## titanium orthosilicate (TiSiO4) (Cmmm), (010) surface, slab thickness = 9.4 Å
DFT-r2SCAN results
ionization energy: 7.64 eV

## ordered InTe0.5Se0.5 (P4/mmm), (110) surface, slab thickness = 6.1 Å
DFT-PBE results
surface energy: 0.09 J/m²

## t-zirconium oxide, (100) surface, slab thickness = 5.3 Å
rigid-ion Morse (force field) results
remark: doubtful: this method may have relaxed the cell to another structure than the given one
surface energy: 2.53 J/m²
expt.: ZrO2 (tetragonal, P42/nmc): mean surface energy 0.9 J/m² (nanostructure, surface enthalpy, nanocrystalline samples, area from XRD crystallite size, oxide melt solution calorimetry)

## Zr2CN (R-3m), (10-10) surface, 5.7 Å film
DFT (LDA) results
work function: 4.09 eV

## platinum ditelluride (PtTe2) (C2/m)
PBE+D3(BJ) results
volume: 24.1 Å³ per atom
expt.: PtTe2 (P-3m1): volume 24.43 Å³/atom (diffraction)

## PtAuSn8 (C222)
PET-MAD-S 1.6 (machine-learned potential) results
lowest optical phonon at the zone centre (negative if imaginary): 45.18 cm⁻¹

## diamond-cubic germanium (Fd-3m)
BLYP results
remark: doubtful
density of states within about 0.2 eV of the Fermi level: 0.015 states/eV per atom

## B2PN (P-4m2)
GFN1-xTB (tight binding) results
bulk modulus: 235 GPa